Calculated properties

| Crystal | Symmetry | System | Method | Remark | Result | expt. |
|---|---|---|---|---|---|---|
| BiSeBr | No. 11 | - | rev-vdW-DF2 | - | onset of the high-absorption region (α ≥ 10/μm) 2.240 eV; optical reflectivity at a wavelength of 589 nm 37.20 %; index of refraction at 589 nm 4.108; extinction coefficient k at 589 nm 0.271; index of refraction at 193 nm 0.634; extinction coefficient k at 193 nm 1.258 | - |
| Rh | - | - | TM | - | calculated band gap 0.00 eV | band gap = 0 eV (a metal, no gap) |
| Y4C3 | No. 220 | - | GW (G0W0 from HSE06) | - | calculated lowest direct bandgap 1.101 eV | - |
| Na3Mn2BiO6 | No. 5 | +1.5% (001) biaxial strain | EV93 | - | magnetization M 0.00 Bohr magnetons per atom | - |
| Pb2SiC | No. 160 | at p = 1 GPa | r2SCAN | - | calculated band gap 0.00 eV | - |
| Al3GaBP5 | No. 8 | [001] axis strained by +2%, remaining dimensions unchanged | r2SCAN | - | calculated lowest direct bandgap 1.453 eV | - |
| Fr3KBr4 | Cmmm | +1.5% uniaxial strain along [010] | rSCAN | - | calculated lowest direct bandgap 4.311 eV | - |
| ScMn2Al5 | No. 139 | +1.6% (001) biaxial strain | r2SCAN | - | magnetization M 0.00 Bohr magnetons per atom | - |
| ZnTiH6 | R-3m | - | PBEsol | - | atomic volume 6.3 Å3/atom | - |
| t-ZrO2 | - | shear strain of +1.5% between the [100] and [001] directions | rigid-ion Morse (force field) | doubtful | ΔE vs. the undeformed cell 0.859 meV atom⁻¹; stress in shear 1.663 GPa | - |
| MgHg2Cd2Te5 | R3m | on the lattice of MgHg2Zn2Te5 | r2SCAN | - | ⟨dNN⟩ 2.752 Å; mean distance d_avg of the 4 nearest atoms from the Cd site 2.764 Å | - |
| FeNb2S6 | No. 8 | ordering with Cm symmetry, 67% of pairs unlike | rVV10 | - | atomic volume 18.8 Å3/atom | - |
| HgF2 | No. 136 | - | DD-RSH-CAM | - | calculated band gap 4.70 eV | - |
| ZrTa5B6 | No. 12 | -2% (001) biaxial strain | SG4 | - | DOS within ~0.4 eV of EF 0.203 states/eV per atom; ΔE vs. the undeformed cell 15.67 meV atom⁻¹; average in-plane stress (tensile positive) -10.62 GPa | - |
| Hf2Ti2IrCu | No. 123 | -2.4% (001) biaxial strain | vdW-DF-C09 | - | DOS within ~0.2 eV of EF 0.508 states/eV per atom | - |
| Ca4Cu8SiGeAs6 | I-42m | - | vdW-DF | - | DOS within ~0.4 eV of EF 0.278 states/eV per atom | - |
| CrIr3 | P63/mmc | +0.75% uniaxial strain along [0001] | SevenNet-l3i5 (machine-learned potential) | - | ΔE vs. the undeformed cell 0.903 meV atom⁻¹; stress along the uniaxial loading direction (positive for tension) 2.806 GPa | - |
| Cd5Al2 | C2/c | - | AM05 | - | DOS within ~0.4 eV of EF 0.341 states/eV per atom | - |
| C4H8N2O2Se | No. 2 | - | PET-OMat-S+D3(BJ) (machine-learned potential) | - | atomic volume 9.7 Å3/atom | - |
| Ta11Cr | No. 65 | +0.8% (100) biaxial strain | r2SCAN | - | longest Cr bond length in the first coordination shell 2.781 Å; (100) out-of-plane strain -0.986 % | - |
| AgScF4 | No. 123 | - | RS-DDH | - | calculated band gap 6.07 eV | - |
| 8H-ZnS | No. 186 | +2.4% (11-20) biaxial strain | HSE06 | - | atomic volume 20.6 Å3/atom | unstrained ZnS (8-layer polytype, P63mc): volume = 19.71 Å³/atom (diffraction) |
| Ta5Ru | No. 12 | -1% (001) biaxial strain | r2SCAN | - | longest Ta bond length in the first coordination shell 3.345 Å; (001) out-of-plane strain 0.983 % | - |
| TiMnCo6 | No. 123 | +0.5% (001) biaxial strain | r2SCAN | doubtful | DOS within ~0.2 eV of EF 0.694 states/eV per atom; spin polarization near the Fermi level -58.27 %; max. atomic spin moment ms 3.340 Bohr magnetons | - |